Calculated properties

GW (G0W0 from PBE) run on rhombohedral ordered Sn₀.₂₅Si₀.₇₅ [#160] finished: calculated minimum vertical band gap = 0.913 eV
PBEsol run on TiWO5 [Pmn21], at 15 GPa finished: calculated minimum vertical band gap = 1.072 eV
PBEsol run on orthorhombic Ba1 O3 Sn1 [#74], +1.6% uniaxial strain along [001], other dimensions held finished: calculated minimum vertical band gap = 0.766 eV; vs experimental value: unstrained Ba1 O3 Sn1 (cubic perovskite, Pm-3m): smallest direct gap = 3.1 eV (single crystal, optical transmission)
rSCAN run on trigonal Na1 P1 Se1 Te1 [#156], at 4.5 GPa (remark: doubtful: the gap is so narrow that the bands may be crossed or inverted) finished: calculated minimum vertical band gap = 0.131 eV
HSE06@PBE run on Ga5AlN6 [R3], +1.6% uniaxial strain along [0001] finished: calculated minimum vertical band gap = 3.175 eV
WC run on tetragonal ordered Hf₀.₅Zr₀.₅O₂ [#115] finished: calculated minimum vertical band gap = 4.340 eV
HSE06 run on sulvanite-type Cu3TaS4 [P-43m] finished: calculated minimum vertical band gap = 3.445 eV
PBE0@PBE run on chalcopyrite AgAlSe2 [I-42d], -4.5% biaxial strain in the (100) plane, other dimensions held finished: calculated minimum vertical band gap = 3.085 eV; vs experimental value: unstrained AgAlSe2 (chalcopyrite, I-42d): band gap = 2.55 eV